Compound  Space group  Case  expt.  Functional  V/N [Å^3/atom]
wurtzite CdTe  -  -  CdTe (F-43m): volume 34.01 Å³/atom (diffraction)  bond-order (force field)  34.1
HfOsSi  P-62m  -2.4% uniaxial strain along [11-20]  -  PET-OMAD-S (machine-learned potential)  15.3
trigonal SiSe₂  #152  -  SiSe2 (Ibam): volume 28.28 Å³/atom (diffraction)  r2SCAN  25.7
orthorhombic Fe₄Ba₃As₄  #47  -  -  PBE  23.5
cubic AlCu₂Ag  #216  at a pressure of 6 GPa  -  PBE  13.5
trigonal Pb₃TlCs₂I₉  #164  -  -  PET-OMAD-S (machine-learned potential)  48.4
tetragonal Ga₉Mn₅Lu₂  #139  -  -  PBE  15.9
trigonal Ga₃NPAs  #156  -  -  PET-OMAD-S (machine-learned potential)  17.8
hexagonal GaSc₅N₆  #187  -  -  PBEsol  12.8
Mg4CdZnO6  P2/m  at 16 GPa  -  SevenNet-0+D3(BJ) (machine-learned potential)  9.3
Zn2Mn3O8  C2/m  -  -  CHGNet 0.3.0 (machine-learned potential)  10.8
trigonal Mo₂VCsO₈  #164  at a pressure of 2 GPa  Mo2VCsO8 (P-3m1) at ambient pressure: volume 18.45 Å³/atom (diffraction)  MACE-MPA-0 (machine-learned potential)  19.1